M-LiTa3O8: theory against experiment

Volume. In the lab it is 11.41 Å³/atom (diffraction). Calculations give 11.42 Å³/atom with DFT-PBEsol, 11.88 Å³/atom with MACE-MPA-0 (machine-learned potential), 11.38 Å³/atom with r2SCANh, 11.46 Å³/atom with DFT-r2SCAN, 11.49 Å³/atom with DFT-HSE06 and 11.31 Å³/atom with r2SCAN+rVV10.